Calculated properties

ordered Cd0.125Zn0.875S0.625Se0.375 [P3m1] by PBEsol → calculated VBM–CBM gap 0.80 eV
ZrTiO4 [C2], +3% biaxial strain in the (001) plane by HSE06 → calculated VBM–CBM gap 4.38 eV; vs measured: unstrained ZrTiO4 (alloy, Pbcn): band gap 3.65 eV (diffuse reflectance at room temperature)
AgScTe2 [R3m] by B1WC → calculated VBM–CBM gap 1.11 eV
monoclinic hafnium dioxide [P21/c], external pressure of 4 GPa by HSE06 → calculated VBM–CBM gap 5.73 eV; vs measured: HfO2 (monoclinic, P21/c) at ambient pressure: band gap 5.7 eV
IrAsTe [P213], on the lattice of IrSbTe by PBEsol → calculated VBM–CBM gap 0.76 eV
ordered CsK0.5Rb0.5S [P-4m2] by HSE06 → calculated VBM–CBM gap 2.82 eV
Li3ClI2 [Imm2] by r2SCAN+D3(BJ) → calculated VBM–CBM gap 4.78 eV
ordered In0.5Al0.5S0.5Te0.5 [Pm], (001) plane strained biaxially by -1% by r2SCAN0 → calculated VBM–CBM gap 1.72 eV
NbTe2Br2 [P-1], (001) plane strained biaxially by +1.5% by M06-HF → calculated VBM–CBM gap 5.91 eV
ZnNiRhCa2 [Imm2], external pressure of 3 GPa by HISS → calculated VBM–CBM gap 0.00 eV
Ti2WNbRu4 [P4/mmm] by r2SCAN+D3(BJ) → calculated VBM–CBM gap 0.00 eV
PdGeS4 [P2/m], external pressure of 8 GPa by r2SCAN+rVV10 → calculated VBM–CBM gap 0.00 eV
SrCdOSe [P63mc], on the lattice of BaCdOSe by HSE06 → calculated VBM–CBM gap 2.27 eV
RuLiF6 [P312], (11-20) plane strained biaxially by +3% by HSE06 → calculated VBM–CBM gap 3.57 eV
SnGeSi4 [P3m1], external pressure of 4 GPa by GW (G0W0@r2SCAN) → calculated VBM–CBM gap 0.61 eV
ordered Mg0.25Zn0.75S [Amm2] by PBEsol → calculated VBM–CBM gap 2.21 eV; vs measured: Mg0.25Zn0.75S (alloy, P63mc): band gap 3.95 eV (film, 300 K, optical transmission)